Computed values

Within r²SCANh, CsBi₃Se₅ in Pnma, #62 is found to have a calculated smallest direct gap of 1.79 eV.
1T-PtS₂ was studied in vdW-DF-cx, where its ΔE_f equals -0.41 eV/atom. In experiments on it, the formation enthalpy is -26.4 kcal/mol (298 K).
B27 TiSi was studied in DFT-PBE, where its ΔE_f equals -0.77 eV/atom. Experimentally, TiSi (Pnma) has a formation enthalpy of -143 kJ/mol, or -0.741 eV/atom (mass spectrometry).
Within DFT-PBEsol, rock-salt NaBr in Fm-3m is found to have a static ε_r of 6.5. Measurements on it find a static permittivity of 6.28 (tabulated).
rock-salt InTe was studied in rVV10 (remark: without LO-TO splitting), where its maximum zone-center phonon frequency (no LO-TO splitting) equals 75 cm^-1.
Within optB86b-vdW, Heusler Mn2VGa in Fm-3m is found to have a spin moment per Mn atom of 1.33 μ_B and a spin moment per V atom of 0.69 μ_B. Experiment gives it an ordered moment of 1.28 μB (for Mn, with roughly 8% anti-site disorder, at 6 K, by neutron diffraction) and an ordered moment of 0.71 μB (for V, 295 K, neutron diffraction at room temperature).
K₂Mo₂O₇ in P1̄, #2 was studied in revPBE (remark: it relaxed far from the starting structure), where its calculated band-gap energy equals 3.43 eV.
Pb3Bi2S6 in Cmcm was studied in DFT-r2SCAN, where its calculated smallest direct gap equals 0.97 eV.
Within RPBE, CsBiGeS₄ in P2₁/c, #14 is found to have a calculated band-gap energy of 2.42 eV. Measurements on CsBiGeS4 (monoclinic) find a band gap of 2.28 eV.
Within r²SCANh, forsterite (Mg2SiO4) in Pnma is found to have a ΔE_f of -3.10 eV/atom. When it is measured, the formation enthalpy is -3.2214 eV/atom (olivine, 298.15 K).
Within DFT-r2SCAN, half-Heusler LaPdBi is found to have a V/N of 27.7 Å³/atom.
hexagonal CrSi₂ was studied in LAK, where its V/N equals 11.7 Å³/atom. In experiments on it, the volume is 12.02 Å³/atom (diffraction).
Within DFT-r2SCAN, TbIG (Tb₃Fe₅O₁₂) (remark: 4f moments left out) is found to have a spin moment per Fe atom of 3.83 μ_B.
Within DFT-PBEsol, NaCl-type RbI (using the r2SCAN-rVV10 relaxed structure) (remark: on the structure from r²SCAN+rVV10) is found to have a clamped-ion dielectric permittivity ε(∞) of 2.86. In experiments on it, the electronic permittivity is 2.59 (rocksalt, long-wavelength electronic).
CuHg(SeO₃)₂ in P2₁/c, #14 (r2SCAN-optimized structure) was studied in PBEsol with its own U and V, where its spin moment per Cu atom equals 0.73 μ_B.
Within DFT-r2SCAN, Be2SiO4 in R-3 is found to have a cohesion energy of 6.36 eV/atom.
Ba₂YCu₄O₈ in Cmmm, #65 was studied in vdW-DF-cx, where its G_iso equals 47.2 GPa, its isotropic modulus of elasticity E equals 125 GPa, its polycrystalline Poisson's ratio ν equals 0.328, its elastic stiffness constant C11 equals 268 GPa, its elastic stiffness constant C12 equals 82.2 GPa and its elastic stiffness constant C13 equals 112 GPa.
Within r²SCAN0, CaTaO₂N in Pmc2₁, #26 is found to have a V/N of 12.1 Å³/atom.
EuZnGeS₄ in Fddd, #70 was studied in PBE+D3 (remark: in its own antiferromagnetic order), where its magnetic moment equals 0.00 μB per atom.
Cs₂Hg₆S₇ in P4₂nm, #102 was studied in revPBE, where its lattice parameter along the a axis equals 14.613 Å and its c lattice constant equals 4.326 Å. When it is measured, a = 13.958, c = 4.159 Å (tetragonal).
Within optB86b-vdW, TbB4 in P4/mbm is found to have a lattice parameter along the a axis of 7.103 Å and a c lattice constant of 4.020 Å. Experimentally, TbB4 (P4/mbm) has a = 7.118, c = 4.029 Å (tetragonal).
YAG (Y₃Al₅O₁₂) was studied in DFT-HSE06, where its V/N equals 10.8 Å³/atom. As measured, it has a volume of 10.82 Å³/atom (296 K, diffraction).
Within DFT-PBE, δ-CsPbI₃ is found to have a lattice parameter along the a axis of 10.887 Å, a unit-cell parameter b of 4.891 Å and a c lattice constant of 18.210 Å. Experiment gives it a = 8.864, b = 12.484, c = 8.578 Å (295 K, diffraction, on the paper's own axes).
PdH in Fm3̄m, #225 was studied in r²SCANh, where its V/N equals 8.6 Å³/atom. Measurements on it find a volume of 8.52 Å³/atom (diffraction).